Q: What does PBE+D3(BJ) give for Bi3SbSeTe5 [Pm] (-2.4% uniaxial strain along [100])?
A: The a-axis lattice constant is 7.294 Å, the length of lattice vector b is 4.341 Å, the unit-cell parameter c is 10.35 Å, the density is 7.612 g/cc, the mean distance to the closest neighbouring atom is 3.002 Å and the shortest Te–neighbor distance in the first coordination shell is 2.970 Å.

Q: What does GGA-PBE give for rhombohedral GaS [R3m, #160] (+3.6% uniaxial strain along [0001], other dimensions held)?
A: The conduction-band effective mass is 0.47 mₑ.

Q: What does r²SCAN give for hexagonal Ca$_{2}$Cd$_{2}$AlAs [P$\bar{6}$, #174]?
A: The N(E) within ~0.4 eV of E$_{F}$ is 0.246 states/eV per atom.

Q: What does GGA-PBEsol give for orthorhombic NbVN$_{2}$ [Imm2, #44]?
A: The formation energy from the elements is -1.34 eV per atom.

Task: estimate the GGA-PBE result for trigonal TiMoCN [P3m1, #156].
Answer: formation energy from the elements -0.55 eV per atom

As measured, unstrained CdTe (F-43m) has a highest zone-centre phonon of 141 cm⁻¹ (Raman scattering).
Q: What does Stillinger-Weber (force field) give for CdTe (+1.5% shear strain between [110] and [001]) (remark: without LO-TO splitting)?
A: The highest optical phonon frequency at Γ is 170 cm⁻¹.

Task: estimate the r²SCAN result for monoclinic ordered Zr$_{0.25}$Ti$_{0.75}$Si [Pm, #6] (-1% biaxial strain in the (001) plane).
Answer: N(E) within ~0.2 eV of E$_{F}$ 0.282 states/eV per atom, elastic strain energy 3.163 meV atom⁻¹ and avg. in-plane stress (+ = tension) -3.032 GPa

Q: What does GGA-PBE give for rhombohedral ScInAl$_{2}$O$_{6}$ [R3, #146]?
A: The a-axis lattice constant is 5.155 Å, the unit-cell parameter c is 13.43 Å, the density is 4.991 g/cc, the mean distance to the closest neighbouring atom is 1.940 Å, the shortest Al–neighbor distance in the first coordination shell is 1.895 Å and the d$_{max}$ from Al to its first coordination shell is 2.014 Å.